First-principles data

formula, symmetry, system, functional, remark, result, measured
V4Mo3Cu, P4/mmm, -, PET-OMat-S (machine-learned potential), -, G_Hill 51.06 GPa; Young's modulus (Voigt–Reuss–Hill average) 140.8 GPa; c11 311.3 GPa; c12 147.6 GPa; c13 136.0 GPa; c33 285.0 GPa, -
intermetallic Ti6CrNi5, "Cmmm, #65", -, r2SCAN, -, volume 13.4 Å³ per atom, -
intermetallic Sc3Sn, "Pm-3m, #221", -, PBEsol, -, "near-Fermi-level density of states (DOS, window half-width ≈ 0.2 eV) 1.957 states/eV per atom; Fermi-surface average of v_F 1.941 10⁵ m/s; G_Hill 33.20 GPa; Young's modulus (Voigt–Reuss–Hill average) 86.02 GPa; c11 99.55 GPa; c12 55.42 GPa", -
Bi2Si2O7, "Fd-3m, #227", -, HSE06, -, E_form -1.86 eV/atom, -
2H-TaS2, -, "(0001) biaxial strain, ε = +1%", HSE06+D3(BJ), -, volume 18.3 Å³ per atom, unstrained TaS2 (P63/mmc): volume = 19.18 Å³/atom (diffraction)
intermetallic Ta6CrOsRu4, "Immm, #71", under an applied pressure of 3 GPa, PET-OMAD-S (machine-learned potential), -, volume 15.2 Å³ per atom, -
Pt3CuSn6, R-3m, -, PET-OMat-S (machine-learned potential), -, K_0 88 GPa, -
Ti6C5N, "C2/m, #12", -, r2SCAN, -, E_form -1.23 eV/atom, -
Al6Se5S, "P3m1, #156", -, rev-vdW-DF2, -, calculated E_g^dir 1.955 eV, -
intermetallic La3In2Ga, "P-3m1, #164", "(11-20) biaxial strain, ε = -0.8%", HSE06, -, "near-Fermi-level density of states (DOS, window half-width ≈ 0.2 eV) 0.332 states/eV per atom; strain energy 1.381 meV per atom; direction-averaged in-plane stress σ_ip (positive for tension) -0.920 GPa", -
aluminum gallium tin telluride AlGa3Sn4Te4, "Pm, #6", -, HSE06, doubtful: it includes the strain energy of another functional's geometry, E_form -0.25 eV/atom, -
AgGe2P3, "Imm2, #44", -, PBEsol, without LO-TO splitting, highest phonon wavenumber at q = 0 (without LO–TO splitting) 393 cm^-1, -
magnesium copper sulfide Mg4CuS5, "Immm, #71", -, MGGAC, -, "near-Fermi-level density of states (DOS, window half-width ≈ 0.2 eV) 0.376 states/eV per atom", -
intermetallic Co4AuSn5, "P4/mmm, #123", -, MS-PBEl, -, net spin moment 0.39 μB/atom, -
C4H10O, "P1, #1", under an applied pressure of 3 GPa, r²SCAN+D3(BJ), -, minimum optical phonon frequency ω_min at the Γ point (imaginary modes negative) 87.03 cm^-1, -
intermetallic NbRuFeIn, "F-43m, #216", "(001) biaxial strain, ε = +1.5%", BEEF-vdW, -, volume 15.8 Å³ per atom, -